Computed values

1. GeSiN2O (Cm), -1.5% biaxial strain in the (001) plane, other dimensions held: HSE06@PBE theoretical band gap 5.38 eV
2. AlSb, -2% uniaxial strain along [111]: GLLB-SC theoretical band gap 1.82 eV; vs observed: unstrained AlSb (F-43m): band gap 1.65 eV (300 K)
3. trigonal NbTaSSe$_{3}$ (P3m1), -1.5% biaxial strain in the (0001) plane: PBE+rVV10L theoretical band gap 0.00 eV
4. trigonal YScO$_{3}$ (P3m1): GW (G0W0@PBEsol) theoretical band gap 5.60 eV; vs observed: YScO3 (phase not stated): band gap 5.8 eV (film, co-sputtered on Ge)
5. tetragonal CuCa$_{2}$SbO$_{4}$ (P4/mmm), at 15 GPa: GGA-PBE theoretical band gap 0.00 eV
6. BiSbSe$_{3}$, two-dimensional structure, +3% biaxial strain in its plane: HSEsol theoretical band gap 0.67 eV
7. monoclinic Zn$_{3}$CdS$_{3}$Se (Pm), +1% biaxial strain in the (001) plane: HSE06@PBE theoretical band gap 2.67 eV
8. beta-InSe (P6$_{3}$/mmc): PBE+D3(BJ) theoretical band gap 0.37 eV; vs observed: band gap 1.34 eV (12 K, photoluminescence)
9. ordered In$_{0.5}$Ga$_{0.5}$S, two-dimensional structure: RPBE theoretical band gap 1.66 eV
10. triclinic In$_{8}$GeSiO$_{16}$ (P$\bar{1}$), at 2 GPa: HSE06@PBE theoretical band gap 2.74 eV
11. triclinic InScSiGeO$_{7}$ (P1), +1.2% biaxial strain in the (001) plane: r2SCANh theoretical band gap 4.85 eV
12. orthorhombic FeCo (Cmmm), +2.25% uniaxial strain along [001]: rSCAN theoretical band gap 0.00 eV; vs observed: unstrained FeCo (phase not stated): band gap 0 eV (metallic, no gap)